Calculated properties

WC run on Mg7ZnGe4 (P-43m) finished: atomic volume = 21.0 Å^3/atom
DFT-PBEsol run on NaLiAg2HfS4 (P-42m), (001) biaxial strain, ε = -1% finished: atomic volume = 23.7 Å^3/atom
PET-MAD-S 1.6 (machine-learned potential) run on Heusler Fe2GaV, (001) biaxial strain, ε = -1.5% finished: atomic volume = 11.1 Å^3/atom
DFT (r2SCAN) run on ZrRhAs (F-43m) finished: atomic volume = 18.7 Å^3/atom
DFT-PBEsol run on Na2AgAsSe4 (I-4) finished: atomic volume = 25.8 Å^3/atom
PBEsol+D3(BJ) run on SbN2Se2 (C2/m) finished: atomic volume = 23.6 Å^3/atom
DFT-PBEsol run on SrCaZr2O6 (Pmc21) finished: atomic volume = 13.2 Å^3/atom
HISS run on ordered Sn0.25Ge0.75O2 (R-3) finished: atomic volume = 8.9 Å^3/atom
DFT (r2SCAN) run on K3NaC4N4 (Pm) finished: atomic volume = 35.7 Å^3/atom
SevenNet-l3i5 (machine-learned potential) run on Sr3AlO (Pm-3m) finished: atomic volume = 28.1 Å^3/atom
DFT (r2SCAN) run on Si3C (Pmn2_1) finished: atomic volume = 14.7 Å^3/atom
PET-OMat-S (machine-learned potential) run on BeZnSi2Sb2P2 (C2) finished: atomic volume = 22.1 Å^3/atom
LAK run on SrCaSc2P2O2 (Pm) finished: atomic volume = 23.2 Å^3/atom
hybrid DFT (HSE06) run on LiAgPbF6 (P312) finished: atomic volume = 14.8 Å^3/atom
DFT-PBEsol run on LaPdIn2 (Cmcm) finished: atomic volume = 23.0 Å^3/atom [measured: volume 23.24 Å³/atom (diffraction)]
WC run on HfGeO4 (Cmmm), (001) biaxial strain, ε = +3% finished: atomic volume = 11.6 Å^3/atom [measured: unstrained HfGeO4 (I41/a): volume 10.34 Å³/atom (diffraction)]
rev-vdW-DF2 run on Lu2NiZn (Amm2) finished: atomic volume = 19.8 Å^3/atom
DFT-PBEsol run on SrAuZn (Imma) finished: atomic volume = 21.6 Å^3/atom
DFT (r2SCAN) run on gupeiite (Fe3Si), uniaxially strained by -2.4% along [001] finished: atomic volume = 11.1 Å^3/atom [measured: unstrained Fe3Si (Fm-3m): volume 11.34 Å³/atom (diffraction)]
r²SCAN+D3(BJ) run on TeO2 (C2/c) finished: atomic volume = 15.3 Å^3/atom [measured: TeO2 (P41212): volume 14.70 Å³/atom (diffraction)]
TM run on Zr2NTe (P6_3/mmc) finished: atomic volume = 17.4 Å^3/atom
DFT (r2SCAN) run on TiSiO4 (I-4) finished: atomic volume = 20.5 Å^3/atom
LAK run on BaSr2SnO (P4/mmm) finished: atomic volume = 30.2 Å^3/atom
revTPSS run on LiMgPtSn (F-43m) finished: atomic volume = 16.5 Å^3/atom [measured: volume 16.36 Å³/atom (diffraction)]